DFT results

[r²SCAN] tetragonal ZrPbS (space group #129), under an applied pressure of 1.5 GPa: calculated energy gap = 0.00 eV
[PBEsol] 21R-SiC (space group #160), -0.5% uniaxial strain parallel to [0001]: calculated energy gap = 1.73 eV [experiment: unstrained SiC (21R, R3m): band gap 2.86 eV (4.2 K, indirect, exciton gap (exciton binding energy not added))]
[AM05] cubic MgCdGa4O8 (space group #216), +1% uniaxial strain parallel to [110]: calculated energy gap = 2.30 eV
[r²SCAN] Al4PNS3 (space group P-6m2): calculated energy gap = 0.00 eV
[r²SCAN] hexagonal Na6GeS (space group #187), under an applied pressure of 4 GPa: calculated energy gap = 0.00 eV
[revPBE] CaCdF4 (space group P4/mmm), +0.8% biaxial strain in the (100) plane: calculated energy gap = 4.23 eV
[r²SCAN+rVV10] rhombohedral Bi2Te2S (space group #160): calculated energy gap = 1.03 eV [experiment: Bi2Te2S (R-3m): band gap 0.22 eV (polycrystal, from the Seebeck coefficient against temperature)]
[PBEsol] orthorhombic Pt2NiAg2Cu7 (space group #47), under biaxial strain of -3.6% in the (001) plane, other dimensions fixed: calculated energy gap = 0.00 eV